First-principles data

Formula & Symmetry & Case & Theory & Volume [Å³/atom] & expt. \\
\hline
CaCN2 & R-3m & at 2 GPa & DFT-r2SCAN & 14.2 & CaCN2 (R-3m) at ambient pressure: volume 14.54 Å³/atom (diffraction) \\